First-principles data

## GaMo$_{4}$S$_{4}$Se$_{4}$ (space group Cm, no. 8)
PET-OMat-S (machine-learned potential) results
arithmetic mean of the Voigt and Reuss shear moduli: 45.79 GPa
aggregate Young's modulus Y (VRH): 116.2 GPa

## 2H delafossite copper(I) gallium oxide
vdW-DF2 results
arithmetic mean of the Voigt and Reuss shear moduli: 47.09 GPa
aggregate Young's modulus Y (VRH): 124.7 GPa
single-crystal elastic constant C11: 176.8 GPa
single-crystal elastic constant C12: 64.65 GPa
single-crystal elastic constant C13: 67.18 GPa

## N$_{5}$Sc$_{3}$Y$_{2}$ (space group C2/m, no. 12)
MACE-MPA-0+D3(BJ) (machine-learned potential) results
arithmetic mean of the Voigt and Reuss shear moduli: 148.7 GPa
aggregate Young's modulus Y (VRH): 353.7 GPa

## GeMg$_{2}$N$_{4}$Sn (space group Pc, no. 7)
PET-OMat-S (machine-learned potential) results
arithmetic mean of the Voigt and Reuss shear moduli: 73.29 GPa
aggregate Young's modulus Y (VRH): 184.5 GPa
Poisson's ratio (Voigt–Reuss–Hill average): 0.259
longitudinal wave speed c$_{L}$ in a polycrystal: 6.952 km/s
polycrystalline transverse sound velocity: 3.966 km/s
θ$_{D}$ from the mean sound velocity: 555.4 K

## In3GaSb4 (space group P-43m)
GGA-PBEsol results
remark: doubtful
arithmetic mean of the Voigt and Reuss shear moduli: 14.68 GPa
aggregate Young's modulus Y (VRH): 39.71 GPa
single-crystal elastic constant C11: 60.82 GPa
single-crystal elastic constant C12: 36.90 GPa
single-crystal elastic constant C44: 16.84 GPa
Poisson's ratio (Voigt–Reuss–Hill average): 0.352

## HfNiPb (space group F-43m)
GGA-PBEsol results
arithmetic mean of the Voigt and Reuss shear moduli: 73.42 GPa
aggregate Young's modulus Y (VRH): 185.5 GPa
single-crystal elastic constant C12: 75.87 GPa
single-crystal elastic constant C44: 67.93 GPa
polycrystalline transverse sound velocity: 2.389 km/s

## In2AsSb (space group P-4m2)
GGA-PBE results
remark: doubtful: the k-mesh, or the interpolation on it, may be too coarse
arithmetic mean of the Voigt and Reuss shear moduli: 19.70 GPa
aggregate Young's modulus Y (VRH): 51.07 GPa
single-crystal elastic constant C11: 70.24 GPa
single-crystal elastic constant C12: 23.02 GPa
Poisson's ratio (Voigt–Reuss–Hill average): 0.296
Vickers hardness H$_{V}$ from an empirical formula: 2.975 GPa

## RuPdSi2 (space group Pmn21)
MACE-MPA-0 (machine-learned potential) results
arithmetic mean of the Voigt and Reuss shear moduli: 83.29 GPa
aggregate Young's modulus Y (VRH): 215.3 GPa

## Hg$_{6}$S$_{2}$Se$_{3}$Te (space group P3m1, no. 156)
DFT-LDA results
arithmetic mean of the Voigt and Reuss shear moduli: 14.48 GPa
aggregate Young's modulus Y (VRH): 40.06 GPa
single-crystal elastic constant C11: 77.11 GPa
single-crystal elastic constant C12: 50.32 GPa
single-crystal elastic constant C13: 42.40 GPa
single-crystal elastic constant C33: 90.57 GPa

## YAlN2 (space group P-4m2)
MACE-MPA-0+D3(BJ) (machine-learned potential) results
arithmetic mean of the Voigt and Reuss shear moduli: 25.75 GPa
aggregate Young's modulus Y (VRH): 72.59 GPa
single-crystal elastic constant C11: 236.4 GPa
single-crystal elastic constant C12: 94.11 GPa
single-crystal elastic constant C13: 129.7 GPa
single-crystal elastic constant C33: 123.5 GPa

## O$_{6}$SnSrTi$_{2}$ (space group Fm$\bar{3}$m, no. 225)
MACE-MPA-0 (machine-learned potential) results
arithmetic mean of the Voigt and Reuss shear moduli: 96.64 GPa
aggregate Young's modulus Y (VRH): 246.5 GPa
single-crystal elastic constant C11: 311.1 GPa
single-crystal elastic constant C12: 119.0 GPa
single-crystal elastic constant C44: 97.06 GPa
Poisson's ratio (Voigt–Reuss–Hill average): 0.276

## GePdPtSi (space group Pm, no. 6)
PET-OMat-S (machine-learned potential) results
arithmetic mean of the Voigt and Reuss shear moduli: 49.53 GPa
aggregate Young's modulus Y (VRH): 133.3 GPa

## Bi$_{3}$STe$_{2}$ (space group P$\bar{3}$m1, no. 164)
PET-OMat-S+D3(BJ) (machine-learned potential) results
arithmetic mean of the Voigt and Reuss shear moduli: 15.54 GPa
aggregate Young's modulus Y (VRH): 41.13 GPa
single-crystal elastic constant C11: 65.11 GPa
single-crystal elastic constant C12: 28.80 GPa
single-crystal elastic constant C13: 29.86 GPa
single-crystal elastic constant C33: 46.15 GPa

## GeSi$_{7}$ (space group P$\bar{4}$m2, no. 115)
PET-OMat-S (machine-learned potential) results
arithmetic mean of the Voigt and Reuss shear moduli: 58.79 GPa
aggregate Young's modulus Y (VRH): 142.9 GPa
single-crystal elastic constant C11: 171.6 GPa
single-crystal elastic constant C12: 26.94 GPa
single-crystal elastic constant C13: 53.59 GPa
single-crystal elastic constant C33: 142.1 GPa

## NaScPBr (space group R3m)
MACE-MPA-0 (machine-learned potential) results
arithmetic mean of the Voigt and Reuss shear moduli: 20.20 GPa
aggregate Young's modulus Y (VRH): 51.07 GPa
single-crystal elastic constant C11: 77.53 GPa
single-crystal elastic constant C12: 23.63 GPa
single-crystal elastic constant C13: 17.12 GPa
single-crystal elastic constant C33: 58.65 GPa

## Bi$_{2}$Cd (space group I4$_{1}$22, no. 98)
PET-MAD-S 1.6 (machine-learned potential) results
arithmetic mean of the Voigt and Reuss shear moduli: 10.79 GPa
aggregate Young's modulus Y (VRH): 28.51 GPa
single-crystal elastic constant C11: 30.57 GPa
single-crystal elastic constant C12: 23.15 GPa
single-crystal elastic constant C13: 22.55 GPa
single-crystal elastic constant C33: 45.91 GPa

## AsIn$_{3}$P$_{2}$ (space group I$\bar{4}$m2, no. 119)
GFN1-xTB (tight binding) results
arithmetic mean of the Voigt and Reuss shear moduli: 20.12 GPa
aggregate Young's modulus Y (VRH): 54.50 GPa
single-crystal elastic constant C11: 94.30 GPa
single-crystal elastic constant C12: 39.95 GPa
single-crystal elastic constant C13: 52.88 GPa
single-crystal elastic constant C33: 81.51 GPa

## AlSb (space group F-43m)
PET-OMat-S+D3(BJ) (machine-learned potential) results
arithmetic mean of the Voigt and Reuss shear moduli: 28.20 GPa
aggregate Young's modulus Y (VRH): 72.02 GPa
single-crystal elastic constant C11: 78.56 GPa
single-crystal elastic constant C12: 41.36 GPa
single-crystal elastic constant C44: 37.28 GPa
Poisson's ratio (Voigt–Reuss–Hill average): 0.277
lab value: shear modulus = 32.5 GPa (isotropic average), Young's modulus = 79.4 GPa (zincblende, isotropic polycrystal average), C11 = 87.69 GPa (zinc blende, 300 K), C12 = 44.2 GPa (ZnS type, single crystal, adiabatic), C44 = 41.55 GPa (sphalerite, 300 K, ultrasonic wave propagation), Poisson's ratio = 0.26 (polycrystal, 298 K)

## OSSn (space group P2$_{1}$3, no. 198)
optB88-vdW results
remark: doubtful
arithmetic mean of the Voigt and Reuss shear moduli: 10.27 GPa
aggregate Young's modulus Y (VRH): 29.68 GPa
single-crystal elastic constant C11: 103.5 GPa
single-crystal elastic constant C12: 81.32 GPa
single-crystal elastic constant C44: 9.76 GPa
Poisson's ratio (Voigt–Reuss–Hill average): 0.444

## Ga4AlSbAs4 (space group R3m)
GFN1-xTB (tight binding) results
arithmetic mean of the Voigt and Reuss shear moduli: 25.13 GPa
aggregate Young's modulus Y (VRH): 65.72 GPa
single-crystal elastic constant C11: 93.98 GPa
single-crystal elastic constant C12: 42.74 GPa
single-crystal elastic constant C13: 33.26 GPa
single-crystal elastic constant C33: 106.6 GPa

## CNbSiTi (space group R3m, no. 160)
PET-OMAD-S (machine-learned potential) results
arithmetic mean of the Voigt and Reuss shear moduli: 61.81 GPa
aggregate Young's modulus Y (VRH): 165.6 GPa
single-crystal elastic constant C11: 269.5 GPa
single-crystal elastic constant C12: 112.1 GPa
single-crystal elastic constant C13: 120.6 GPa
single-crystal elastic constant C33: 310.0 GPa

## Au$_{3}$Zn$_{2}$ (space group R$\bar{3}$m, no. 166)
PET-MAD-S 1.6 (machine-learned potential) results
arithmetic mean of the Voigt and Reuss shear moduli: 16.25 GPa
aggregate Young's modulus Y (VRH): 46.34 GPa
single-crystal elastic constant C11: 119.1 GPa
single-crystal elastic constant C12: 99.39 GPa
single-crystal elastic constant C13: 85.74 GPa
single-crystal elastic constant C33: 166.7 GPa

## AgAl$_{4}$Cu (space group I422, no. 97)
MACE-MPA-0 (machine-learned potential) results
arithmetic mean of the Voigt and Reuss shear moduli: 25.50 GPa
aggregate Young's modulus Y (VRH): 70.08 GPa
single-crystal elastic constant C11: 132.3 GPa
single-crystal elastic constant C12: 87.70 GPa
single-crystal elastic constant C13: 57.53 GPa
single-crystal elastic constant C33: 162.9 GPa

## nickelous oxide (NiO) (space group R$\bar{3}$m, no. 166)
GGA-PBEsol results
arithmetic mean of the Voigt and Reuss shear moduli: 77.27 GPa
aggregate Young's modulus Y (VRH): 207.9 GPa
single-crystal elastic constant C11: 325.0 GPa
single-crystal elastic constant C12: 166.1 GPa
single-crystal elastic constant C13: 186.7 GPa
single-crystal elastic constant C33: 288.9 GPa
lab value: shear modulus = 90.77 GPa (298 K, Voigt-Reuss-Hill average of measured pseudocubic elastic constants), Young's modulus = 231.9 GPa (single crystal, 298 K, Voigt-Reuss-Hill average of measured pseudocubic elastic constants)